## triclinic C9H5N (space group P-1, no. 2)
r²SCANh results
computed smallest direct gap: 3.749 eV

## orthorhombic CN2OSe2 (space group P212121, no. 19)
sX-LDA results
computed smallest direct gap: 1.938 eV

## monoclinic Pb6STe5 (space group C2/m, no. 12), (010) biaxial strain, ε = -2%
HSE06 results
computed smallest direct gap: 1.018 eV

## tetragonal Ag5FCl4 (space group I4/mmm, no. 139)
mBJ results
computed smallest direct gap: 2.837 eV

## orthorhombic BaCaTi2O6 (space group Pmm2, no. 25), lattice fixed to that of BaSrTi2O6
GW (G0W0 from PBE) results
computed smallest direct gap: 4.213 eV

## cubic calcium hexafluorotitanate (CaTiF6) (space group Fm-3m, no. 225)
HSE06 results
computed smallest direct gap: 7.072 eV

## monoclinic IrAuS4 (space group P2/m, no. 10), (001) biaxial strain, ε = +2.25%
r2SCAN results
computed smallest direct gap: 1.059 eV

## trigonal Sn2WMoS8 (space group P3m1, no. 156), -0.5% [1-100] uniaxial strain
HSE06+D3(BJ) results
computed smallest direct gap: 1.238 eV

## LaSiO (space group R-3m)
PBEsol results
computed smallest direct gap: 0.799 eV

## monoclinic Sr2AuSbO6 (space group C2/m, no. 12), lattice fixed to that of Sr2AuBiO6
HSEsol results
computed smallest direct gap: 3.210 eV
hole mass (harmonic mean over directions): 2.978 m_e

## monoclinic Ti5Pt3Ni2Ge5 (space group C2, no. 5), pressurized to 5 GPa
evGW@r²SCAN results
computed smallest direct gap: 1.227 eV

## orthorhombic Cs2PdS2 (space group Cmc21, no. 36)
GW (G0W0 from PBE) results
computed smallest direct gap: 2.472 eV

## orthorhombic SrAu2SiS4 (space group I222, no. 23)
HSE06 results
computed smallest direct gap: 2.786 eV

## monoclinic Pb2BiNbO6 (space group C2/m, no. 12)
LDA results
computed smallest direct gap: 1.716 eV

## triclinic Zn3SnHg2S6 (space group P1, no. 1), -3.6% [100] uniaxial strain
r2SCAN results
computed smallest direct gap: 1.327 eV

## triclinic C23H12F3NO6Se4 (space group P-1, no. 2), lattice fixed to that of C23H12F3NO6S4
DSH results
computed smallest direct gap: 2.775 eV

## orthorhombic Pb3CdSe4 (space group Amm2, no. 38), lattice fixed to that of Pb3CdS4
B1WC results
computed smallest direct gap: 1.094 eV

## rhombohedral CaNiF6 (space group R-3, no. 148), ε_biax = +3.6% in the (11-20) plane, all other strains zero
PBEsol results
computed smallest direct gap: 1.486 eV

## monoclinic Lu2C2N4O (space group C2/c, no. 15), (001) biaxial strain, ε = -1.5%
HSE12 results
computed smallest direct gap: 5.545 eV

## monoclinic ZnNbVO6 (space group Cm, no. 8)
HSE06 results
computed smallest direct gap: 4.062 eV

## CsRbSb2O5 (space group P1)
DD-r²SCANH results
computed smallest direct gap: 6.012 eV

## monoclinic Hf3S5Se (space group Cm, no. 8), +0.75% shear deformation between [010] and [100]
PBEsol0 results
computed smallest direct gap: 2.511 eV
experimental value: unstrained Hf3S5Se (alloy, P-3m1): band gap 1.73 eV (300 K, optical absorption edge)

## tetragonal strontium hexafluoroaurate (SrAu2F12) (space group P-4m2, no. 115)
rSCAN results
computed smallest direct gap: 2.322 eV

## BaBe2CdB2O6F2 (space group P-3), on the lattice of BaBe2ZnB2O6F2
PBEsol results
computed smallest direct gap: 5.038 eV

## ZnCdTe2 (space group R3m)
r2SCAN results
computed smallest direct gap: 1.210 eV

## Cd4ZnS5 (space group R3m)
GW (G0W0 from r²SCAN) results
computed smallest direct gap: 2.244 eV

## C4H8N2O4 (space group C2/m), +2.4% shear strain between [100] and [010]
GLLB-SC results
computed smallest direct gap: 5.269 eV

## C26H12F6N2S4 (space group P-1)
HSE06+D3(BJ) results
computed smallest direct gap: 2.094 eV
hole mass (harmonic mean over directions): 5.547 m_e

## orthorhombic CH4N2Se (space group P21212, no. 18)
HSE06+D3(BJ) results
computed smallest direct gap: 4.106 eV

## LiBa2CuAs2 (space group P-6m2)
evGW@r²SCAN results
computed smallest direct gap: 1.033 eV

## AgSbS16F6 (space group C2/c), at 0.5 GPa
HSE06+D3(BJ) results
computed smallest direct gap: 3.716 eV

## trigonal zinc oxide (ZnO) (space group P3m1, no. 156), (0001) biaxial strain, ε = +3.6%
WC results
computed smallest direct gap: 0.644 eV
experimental value: unstrained ZnO (P63mc): band gap 3.37 eV (powder, 10 K, photoluminescence)